| Formula | Space group | System | Theory | Result | experimental value |
|---|---|---|---|---|---|
| orthorhombic MoCu intermetallic | Pmma | - | r2SCAN+SOC | D(E) averaged from about 0.2 eV below to about 0.2 eV above E$_{F}$ 0.673 states/eV per atom; average electron speed at the Fermi level 4.063 10⁵ m/s | - |
| Hf2N | P-3m1 | - | HSE06 | D(E) averaged from about 0.2 eV below to about 0.2 eV above E$_{F}$ 0.498 states/eV per atom; average electron speed at the Fermi level 4.246 10⁵ m/s | - |
| orthorhombic VPd$_{2}$ intermetallic | Cmcm | - | BLYP | D(E) averaged from about 0.2 eV below to about 0.2 eV above E$_{F}$ 0.743 states/eV per atom; spin polarisation of the electronic states near the Fermi level -2.97 %; largest single-site spin moment (m$_{max}$) 0.640 Bohr magnetons | - |
| tetragonal Ag$_{2}$HgPbTe$_{4}$ (silver mercury lead telluride) | I$\bar{4}$2m | - | PBEsol | D(E) averaged from about 0.2 eV below to about 0.2 eV above E$_{F}$ 0.288 states/eV per atom; arithmetic mean of the Voigt and Reuss shear moduli 11.07 GPa; E$_{VRH}$ 30.59 GPa; elastic stiffness c11 52.97 GPa; elastic stiffness c12 39.12 GPa; elastic stiffness c13 38.91 GPa | - |
| V3CN2 | Amm2 | on the lattice of Ta3CN2 | LAK | D(E) averaged from about 0.2 eV below to about 0.2 eV above E$_{F}$ 0.306 states/eV per atom | - |
| cubic TiIr$_{3}$ intermetallic | Pm$\bar{3}$m | lattice fixed to that of TiNi$_{3}$ | BEEF-vdW | D(E) averaged from about 0.2 eV below to about 0.2 eV above E$_{F}$ 0.508 states/eV per atom; average electron speed at the Fermi level 6.155 10⁵ m/s | - |
| orthorhombic TiRuGa intermetallic | Imma | - | r2SCAN+SOC | D(E) averaged from about 0.2 eV below to about 0.2 eV above E$_{F}$ 1.063 states/eV per atom | - |
| tetragonal MoAlC (molybdenum aluminum carbide) | P4/nmm | - | r²SCAN | D(E) averaged from about 0.2 eV below to about 0.2 eV above E$_{F}$ 0.462 states/eV per atom; orientationally averaged unscreened plasma frequency 6.574 eV; in-plane Drude plasma frequency 7.705 eV; intraband plasma energy for polarisation parallel to the c axis 3.300 eV; direction-averaged ρλ 8.356 10⁻¹⁶ Ω m²; ρλ perpendicular to the c-axis 6.226 10⁻¹⁶ Ω m² | - |
| cubic YCo$_{4}$Ga intermetallic | F$\bar{4}$3m | uniaxially strained by -1% along [001] | rMS-RPBEl | D(E) averaged from about 0.2 eV below to about 0.2 eV above E$_{F}$ 1.105 states/eV per atom; spin polarisation of the electronic states near the Fermi level -49.12 %; largest single-site spin moment (m$_{max}$) 1.257 Bohr magnetons; E(ε) − E(0) 0.055 meV atom⁻¹; axial stress under uniaxial loading (tensile positive) -0.068 GPa | unstrained YCo4Ga (alloy, P6/mmm): ordered moment 1.6 μB (for Co, 2 K, powder neutron diffraction) |
| MoPd6Zn | P4/mmm | - | PBEsol+SOC | D(E) averaged from about 0.2 eV below to about 0.2 eV above E$_{F}$ 0.564 states/eV per atom | - |
| hexagonal Mn$_{2}$Ge (manganese germanide) | P6$_{3}$/mmc | - | WC | D(E) averaged from about 0.2 eV below to about 0.2 eV above E$_{F}$ 0.938 states/eV per atom; spin polarisation of the electronic states near the Fermi level -29.64 %; largest single-site spin moment (m$_{max}$) 2.602 Bohr magnetons | - |
| trigonal In$_{3}$P$_{2}$As | P$\bar{3}$m1 | uniaxially strained by -1% along [0001] | LDA | D(E) averaged from about 0.2 eV below to about 0.2 eV above E$_{F}$ 0.490 states/eV per atom | - |